When the neutral Na vacancy in NaTiO2 (space group R3m) (28-atom supercell) is calculated with r2SCAN meta-GGA, the density of states within about 0.4 eV of the Fermi energy is 0.444 states/eV per atom. When β-cobalt metal is calculated with r2SCAN meta-GGA, the density of states within about 0.4 eV of the Fermi energy is 0.743 states/eV per atom, the spin polarisation of the electronic states near the Fermi level is -65.82 %, the GH is 114.8 GPa, the Hill-averaged Young's modulus is 292.4 GPa, the elastic constant C11 is 298.9 GPa and the elastic constant C12 is 173.9 GPa. As measured, it has a Young's modulus of 199.7 GPa (β (fcc), 298 K), a C11 of 225 GPa (298 K) and a C12 of 160 GPa (298 K). As measured, Co (P63/mmc) has a shear modulus of 78 GPa. When Sc2AgTiN4 (space group P-6m2) is calculated with GGA-PBEsol, the density of states within about 0.4 eV of the Fermi energy is 0.213 states/eV per atom. We ran GGA-PBE on CrN (chromium(III) nitride) (space group I4/mmm) (remark: doubtful) and found that its density of states within about 0.4 eV of the Fermi energy is 0.532 states/eV per atom. We ran revPBE on an Au dopant on a Mg site (12-fold site) in Mg2In (space group P-62m) (8.33% Au-doped) and found that its density of states within about 0.4 eV of the Fermi energy is 0.408 states/eV per atom. When PtPdGeSi (space group Pmn21) is calculated with DFT-LDA, the density of states within about 0.4 eV of the Fermi energy is 0.277 states/eV per atom. We ran LDA (VWN) on TaWS3Se (space group P3m1) and found that its density of states within about 0.4 eV of the Fermi energy is 0.341 states/eV per atom. We ran r2SCAN meta-GGA on a neutral Cu antisite on the S site in famatinite (Cu3SbS4) (32-atom supercell) and found that its density of states within about 0.4 eV of the Fermi energy is 0.264 states/eV per atom. We ran GGA-PBEsol on CoCuAl (space group F-43m) and found that its density of states within about 0.4 eV of the Fermi energy is 0.971 states/eV per atom. We ran PBE+D3(BJ) on Te substituting for S (site 3 of 4) in NbW3S8 (space group Pmm2) (1 in 16) and found that its density of states within about 0.4 eV of the Fermi energy is 0.251 states/eV per atom. We ran GGA-PBE on a Ga dopant on a Si site (site 1 of 5) in ordered TiGe0.25Si1.75 (space group C2) (4.76% Ga-doped) and found that its density of states within about 0.4 eV of the Fermi energy is 0.392 states/eV per atom. When ordered Ti1.5Zr1.5N2 (space group Cm) is calculated with LAK, the density of states within about 0.4 eV of the Fermi energy is 0.522 states/eV per atom. When a P dopant on a Se site (site 2 of 4) in 4Hc-tantalum(IV) selenide (space group P63mc) (1 in every 24 substituted) is calculated with rev-vdW-DF2, the density of states within about 0.4 eV of the Fermi energy is 0.647 states/eV per atom. We ran GGA-PBE on a vanadium dopant on a Ti site (site 2 of 2) in ZrTi2H3 (space group Pm) (1 in every 8 substituted) and found that its density of states within about 0.4 eV of the Fermi energy is 0.689 states/eV per atom. When Cu substituting for Si (site 1 of 2) in NbTi3Si2Ge2 (space group Pm) (1 in 8) is calculated with GGA-PBE, the density of states within about 0.4 eV of the Fermi energy is 0.627 states/eV per atom. When RuSi (ruthenium monosilicide) (space group P-6m2) is calculated with LAK, the density of states within about 0.4 eV of the Fermi energy is 0.535 states/eV per atom. When Pb2Ge2SeS2Te3 (space group Cm) is calculated with optB88-vdW, the density of states within about 0.4 eV of the Fermi energy is 0.400 states/eV per atom. When a Zr dopant on a Nb site (next to 2 As and 4 P) in TaNbAsP (space group Cm) ((010) biaxial strain ε∥ = -0.75% (ordered-cell indexing), 25% Zr) is calculated with r2SCAN meta-GGA (remark: doubtful), the density of states within about 0.4 eV of the Fermi energy is 0.299 states/eV per atom. We ran PBE+D3(BJ) on a Cl dopant on a Se site in VSe2 (vanadium(IV) selenide) (space group P-3m1) (1 in every 18 substituted) and found that its density of states within about 0.4 eV of the Fermi energy is 0.608 states/eV per atom, its spin polarisation of the electronic states near the Fermi level is 0.89 % and its highest spin moment of any atom is 0.121 μB. We ran GGA-PBE on a Pd dopant on a Co site in YCo2B2 (space group I4/mmm) (1 in every 10 substituted) and found that its density of states within about 0.4 eV of the Fermi energy is 0.383 states/eV per atom. When Ca2Mg2CdCuS6 (space group P31m) is calculated with rev-vdW-DF2 (remark: doubtful), the density of states within about 0.4 eV of the Fermi energy is 0.334 states/eV per atom. We ran r2SCAN meta-GGA on an Al dopant on a Si site (next to 4 C) in Si2CGe (space group P-4m2) (12.5% Al-doped) and found that its density of states within about 0.4 eV of the Fermi energy is 0.126 states/eV per atom. When a N dopant on a C site in Li2Fe2CS (space group P4mm) (1 in every 4 substituted) is calculated with GGA-PBE (remark: doubtful), the density of states within about 0.4 eV of the Fermi energy is 0.421 states/eV per atom. We ran r2SCAN meta-GGA on alpha-tungsten monoboride (space group I41/amd) and found that its density of states within about 0.4 eV of the Fermi energy is 0.291 states/eV per atom. When Hf2ZrTaSe8 (space group P2/m) is calculated with PBE+D3(BJ), the density of states within about 0.4 eV of the Fermi energy is 0.273 states/eV per atom. We ran GGA-PBEsol on a Co dopant on a Pd site in Ti2PdZn (space group P4/mmm) (-1% biaxial strain in the (001) plane, 1/8 doping) and found that its density of states within about 0.4 eV of the Fermi energy is 1.052 states/eV per atom. When a Pb dopant on an Al site (site 1 of 5) in ordered W0.5Mo0.5Al5 (space group P312) (10% Pb-doped) is calculated with r2SCAN meta-GGA, the density of states within about 0.4 eV of the Fermi energy is 0.244 states/eV per atom. When AgCu3As4S4 (space group Pm) is calculated with GGA-PBE, the density of states within about 0.4 eV of the Fermi energy is 0.098 states/eV per atom. We ran r2SCAN meta-GGA on Pt3S2Se4 (space group P-3m1) and found that its density of states within about 0.4 eV of the Fermi energy is 0.178 states/eV per atom. We ran r2SCAN meta-GGA on rhombohedral Sb (space group R-3m) and found that its density of states within about 0.4 eV of the Fermi energy is 0.148 states/eV per atom. We ran rev-vdW-DF2 on a Se dopant on a B site in NaPt3B (space group P6/mmm) (16.7% Se-doped) and found that its density of states within about 0.4 eV of the Fermi energy is 0.301 states/eV per atom. We ran revPBE on an Ag dopant on a Cu site in L10 AuCu (space group P4/mmm) (12.5% Ag-doped) and found that its density of states within about 0.4 eV of the Fermi energy is 0.271 states/eV per atom.